r²SCAN gives the Cu(Au) defect (9-fold site) in RbAu4In6 in #187 (12.5% Cu doping) a lattice constant a of 8.149 Å, a lattice constant c of 4.459 Å, a mean distance from the doped site to its 9 nearest neighbours of 2.843 Å and a change in volume per atom of -1.450 %. MACE-MPA-0 (machine-learned potential) predicts that a neutral Cd vacancy (site 4 of 4) in Cd8S7Se in Cmmm (32-atom cell, from the pure elements) has a formation energy of 2.15 eV. GGA-PBE gives a B1 lead selenide(1 1 0) slab (17.6 Å slab) a surface energy of 0.30 J/m2. GGA-PBE predicts that Co3Au in #221 has a density of states within about 0.2 eV of the Fermi level of 1.013 states/eV per atom, a mean Fermi velocity of 3.506 10⁵ m/s, a spin polarisation near the Fermi level of -74.04 % and a largest spin moment on one atom of 1.786 μB. HSE gives an atomically thin sheet of ZrNCl (zirconium nitride chloride) in #166 (2 layers thick) a calculated smallest direct gap of 3.210 eV. Experiment gives bulk ZrNCl (R-3m) a smallest direct gap of 3.4 eV (at an unstated temperature, by optical absorption). r²SCAN predicts that SiGe7 in #215 has a highest zone-centre vibration of the computed cell of 386.8 cm⁻¹ and an energy of mixing from Ge and Si in the Fd-3m structure of 4.853 meV/atom. GGA-PBEsol predicts that a Cr3S4-type tricobalt tetraselenide(0 0 1) slab (10.6 Å slab) has a surface energy of 1.28 J/m2. GGA-PBE predicts that the O(i)^{×} defect in CaGa2GeTe in #186 (30-site supercell, all Δμ = 0 relative to the elemental phases) has a formation energy of -3.62 eV. r2SCAN+D3(BJ) predicts that InGaSe2 in C2/m has a hole mass (harmonic mean over directions) of 0.295 m_e. DFT-LDA gives a Sn2STe(0 1 0) slab in #8 (4.3 Å slab) an electron affinity of 3.76 eV. GGA-PBEsol predicts that a rock-salt lead telluride(0 0 1) slab (9.7 Å slab) has an electron affinity of 3.79 eV. Experiment gives PbTe (Fm-3m) an electron affinity of 4.7 eV. DFT-LDA predicts that a TiSi2-type titanium digermanide(1 0 0) slab (5.1 Å slab) has a density of states within about 0.2 eV of the Fermi level of 0.509 states/eV per atom. DFT-LDA predicts that the Vac(O)^{×} defect (next to 1 Sb and 2 V) in SbVO4 in #119 (24-site supercell, all Δμ = 0 relative to the elemental phases) (remark: doubtful: it includes the strain energy of another functional's geometry) has a formation energy of 2.87 eV. PET-OMat-S (machine-learned potential) gives SiGe4C3 in #215 a volume of 14.5 Å³/atom. MACE-MPA-0 (machine-learned potential) predicts that CaCd2C3N6 in C2/m has a volume of 14.2 Å³/atom. GGA-PBEsol predicts that TaTiAl6 in #187 has a density of states within about 0.4 eV of the Fermi level of 0.561 states/eV per atom. HSE predicts that a film with its surfaces parallel to the (111) planes of SrF2 (strontium fluoride) (thickness of about 10 Å, with substitution of the outermost F by Cl) has an electron affinity of 2.81 eV. GGA-PBEsol predicts that the (001) surface of MoPt2-type VPt2 in Immm (12.6 Å film) has a density of states within about 0.2 eV of the Fermi level of 1.168 states/eV per atom. PW91 predicts that Pb2SnSiO6 in #148 has a hole mass (harmonic mean over directions) of 0.725 m_e. r2SCAN+D3(BJ) predicts that a sheet of CdCl2 in P-4m2 (4 layers) has an ionization energy of 8.19 eV. r²SCAN predicts that an YPtGa(10-10) slab in #189 (18.9 Å slab) has a surface energy of 1.56 J/m2. HSE06@PBE predicts that a (110) film of KNaH2 (about 10 Å thick ({100} on the underlying cubic axes), with Tl for the outermost K) has a calculated smallest direct gap of 2.190 eV. r2SCAN+rVV10 gives a rhombohedral lanthanum oxyfluoride(0001) slab (20.1 Å slab) an electron affinity of 1.37 eV. SevenNet-0 (machine-learned potential) predicts that Cs3RbLi2In2Cl12 in #160 has a shear modulus (Hill average) of 5.22 GPa, a Young's modulus (Hill average) of 14.02 GPa, a highest zone-centre vibration of the computed cell of 283.0 cm⁻¹, an energy of mixing from Cs2LiInCl6 and Rb2LiInCl6 in the R-3m structure of 0.873 meV/atom, a Poisson's ratio (Hill average) of 0.343 and a longitudinal speed of sound in a polycrystal of 2.587 km/s. GGA-PBE predicts that the Li(i)^{×} defect in HfGeSi4N8 in #82 (28-site supercell, all Δμ = 0 relative to the elemental phases) (remark: doubtful: it includes the strain energy of another functional's geometry) has a formation energy of 2.16 eV. GGA-PBEsol gives the Zn(Ga) defect (site 1 of 2) in In3Ga2Sb5 in #8 (1 out of 6) a calculated gap between filled and empty levels of 0.000 eV. PBEsol+D3(BJ) predicts that In7AlN8 in #111 has a calculated gap between filled and empty levels of 0.000 eV. optB88-vdW gives an AuCd(11-20) slab in #166 (7.5 Å slab) a work function of 4.60 eV. HSE06@PBE gives a 2H-AuAlO2(10-10) slab in #194 (5.1 Å slab) an electron affinity of 4.02 eV. PET-OMat-S (machine-learned potential) gives PtPdSi2 in #26 a volume of 15.2 Å³/atom. rSCAN gives an atomically thin sheet of epsilon-indium monoselenide in #187 (3 layers thick) a hole mass (harmonic mean over directions) of 1.572 m_e. GGA-PBE predicts that the V(Sb)^{×} defect (site 1 of 3) in In5As2Sb3 in #8 (30-atom host supercell) has a mean outward shift of the defect site's first shell of neighbours of -0.150 Å and a largest shift of a host atom of 0.667 Å.